Calculated properties

Q: What does r2SCANh, of the electrons alone, at long wavelengths give for MgHgGe2P4 (space group I-4)?
A: The optical anisotropy Δn is 0.018 and the n is 3.152.

Task: estimate the HSE06, of the electrons alone, at long wavelengths result for orthorhombic CaHfO3.
Answer: optical anisotropy Δn 0.012 and n 1.964

Task: estimate the r2SCANh, of the electrons alone, at long wavelengths result for In2TeO6 (space group P321).
Answer: optical anisotropy Δn 0.050 and n 1.948

Q: What does HSE06, of the electrons alone, at long wavelengths give for LaBi7Ti6O24 (space group P1)?
A: The optical anisotropy Δn is 0.064 and the n is 2.350.

Task: estimate the PBE0, of the electrons alone, at long wavelengths result for ZrSnO4 (space group Cmmm).
Answer: optical anisotropy Δn 0.134 and n 2.013

Task: estimate the r2SCANh, of the electrons alone, at long wavelengths result for MgHgTe2 (space group I-42d).
Answer: optical anisotropy Δn 0.024 and n 2.684

Q: What does HSEsol, of the electrons alone, at long wavelengths give for Mg2HgSe3 (space group Cmc21)?
A: The optical anisotropy Δn is 0.037 and the n is 2.318.

Q: What does HSE06, on the structure from r2SCAN+U, of the electrons alone, at long wavelengths give for LaMoO4 (space group C2/c)?
A: The optical anisotropy Δn is 0.124 and the n is 2.153.

Q: What does HSE06, of the electrons alone, at long wavelengths give for Zn2GeSiAs4 (space group I-4)?
A: The optical anisotropy Δn is 0.044 and the n is 3.329.

Q: What does r2SCAN, of the electrons alone, at long wavelengths give for SrGa2S4 (space group Cccm)?
A: The optical anisotropy Δn is 0.234 and the n is 2.183.

Q: What does r2SCANh, of the electrons alone, at long wavelengths give for Na3AgSn2O6 (space group C2/m)?
A: The optical anisotropy Δn is 0.071 and the n is 1.892.

Q: What does HSEsol, of the electrons alone, at long wavelengths give for zinc-blende InAs (space group F-43m)?
A: The optical anisotropy Δn is 0.000 and the n is 3.472.
Measurements on it find a refractive index of 3.42 (at 10000 nm).

Task: estimate the PBE0, of the electrons alone, at long wavelengths result for Y2Te4O11 (space group C2/c).
Answer: optical anisotropy Δn 0.268 and n 2.017

Q: What does HSE06, on the structure from r2SCAN, of the electrons alone, at long wavelengths give for Gd2InSbO7 (space group Imma)?
A: The optical anisotropy Δn is 0.007 and the n is 1.985.

Q: What does r2SCAN, of the electrons alone, at long wavelengths give for Cu2Ga2TeS3 (space group C2)?
A: The optical anisotropy Δn is 0.028 and the n is 2.919.

Q: What does PBE0, of the electrons alone, at long wavelengths give for Sr2Hf3O8 (space group C2/m)?
A: The optical anisotropy Δn is 0.147 and the n is 1.830.

Q: What does HSEsol, of the electrons alone, at long wavelengths give for Mg2HgTe3 (space group Imm2)?
A: The optical anisotropy Δn is 0.070 and the n is 2.538.

Q: What does HSE06, of the electrons alone, at long wavelengths give for Ca3Mg5Si8O24 (space group P1)?
A: The optical anisotropy Δn is 0.029 and the n is 1.656.

Q: What does PBEsol+U, on the structure from r2SCAN+U, of the electrons alone, at long wavelengths give for SrNd3Ni2O8 (space group Amm2)?
A: The optical anisotropy Δn is 1.179 and the n is 3.100.

Q: What does r2SCANh, of the electrons alone, at long wavelengths give for CaHfN2 (space group R-3m)?
A: The optical anisotropy Δn is 0.248 and the n is 2.715.

Q: What does HSE06, on the structure from r2SCAN+U, of the electrons alone, at long wavelengths give for CaLaCrVO6 (space group Pc)?
A: The optical anisotropy Δn is 0.068 and the n is 2.292.

Task: estimate the r2SCANh, of the electrons alone, at long wavelengths result for X2-Sc2SiO5 (space group C2/c).
Answer: optical anisotropy Δn 0.026 and n 1.860
Experimentally, Sc2SiO5 (C2/c) has a refractive index of 1.84 (monoclinic C2/c, single crystal, middle principal value).

Task: estimate the r2SCANh, of the electrons alone, at long wavelengths result for YAl3N4 (space group Cm).
Answer: optical anisotropy Δn 0.070 and n 2.193

Q: What does r2SCANh, of the electrons alone, at long wavelengths give for Sr2Ti6O11N2 (space group C2/m)?
A: The optical anisotropy Δn is 0.276 and the n is 2.310.